Calculated properties

compound	symmetry	system	method	remark	result	observed
CrCl2	P21	-	MS0	-	largest spin moment on one atom 3.721 μB	CrCl2 (Pnnm): ordered moment = 3.68 μB (for Cr, 4.2 K)
FeCrNa6Si2C2O14	Pm, #6	+0.75% shear deformation between [010] and [100]	r2SCAN+rVV10	not the ground state	largest spin moment on one atom 4.015 μB	-
cadmium lanthanum manganese oxide (CdLa2MnO6)	R3, #146	R3 ordering, 43% unlike pairs	r2SCAN	-	largest spin moment on one atom 2.663 μB; energy relative to the R-3 order 83.03 meV/atom	-
sodium molybdenum indium fluoride (NaMoIn2F6)	I4/mmm, #139	-	r2SCAN	-	largest spin moment on one atom 2.559 μB	-
cadmium chromium aluminum oxide (Cd2CrAl3O8)	R-3m, #166	-	PBEsol+SOC	-	largest spin moment on one atom 2.820 μB; largest orbital moment on one atom, in size 0.025 μB	-
rubidium magnesium chromium chloride (RbMgCrCl6)	P312, #149	keeping the RbMgCrBr6 lattice	SCAN	-	largest spin moment on one atom 2.750 μB	-
Ru-Co-Ni compound Ru6CoNi3	P4mm, #99	(001) biaxial strain, ε = -3.6%	SOGGA	doubtful	largest spin moment on one atom 0.713 μB	-
rubidium manganese bismuth chloride (RbMnBiCl6)	P312, #149	keeping the CsMnBiCl6 lattice	r2SCAN	-	largest spin moment on one atom 4.541 μB	-
tetragonal FeBiO3	-	-	MGGAC	-	largest spin moment on one atom 4.036 μB	FeBiO3 (rhombohedrally distorted perovskite, R3c): ordered moment = 4.11 μB (single crystal, for Fe)
stibivanite (Sb2VO5)	C2/c	spins alternating (001) planes	PBEsol	-	largest spin moment on one atom 0.586 μB; energy relative to the ferromagnetic start -28.31 meV per V atom	-
barium chromium niobium oxide (Ba2CrNbO6)	Fm-3m, #225	+1.6% uniaxial strain parallel to [111]	PBEsol	not the ground state	largest spin moment on one atom 2.636 μB; magnetocrystalline anisotropy (positive for an easy axis) -0.003 meV/atom; magnetocrystalline anisotropy per volume (positive for an easy axis) -0.038 MJ/m³; orbital moment of the most magnetic element -0.036 μB; energy relative to the unstrained cell 2.464 meV/atom; uniaxial stress, positive in tension 4.133 GPa	-
rubidium iron fluoride (RbFeF6)	R-3m, #166	keeping the RbRuF6 lattice	LAK	-	largest spin moment on one atom 2.637 μB	-
copper chromium tantalum sulfide (Cu2Cr3TaS8)	R-3m, #166	magnetic moments in a 120° arrangement	HSE06	-	largest spin moment on one atom 2.702 μB; energy relative to the parallel start 31.46 meV per Cr atom	-
Hf2Pr2O5S2	I4/mmm, #139	-	mBEEF	-	largest spin moment on one atom 1.910 μB	-
NaCuPS4	I-4	-	r2SCAN	-	largest spin moment on one atom 0.360 μB	-
Co-Ni-Al compound CoNi3Al2	Pmmm, #47	up-up-down magnetic order	AM05	-	largest spin moment on one atom 1.500 μB; energy relative to the parallel start -3.788 meV per Co atom	-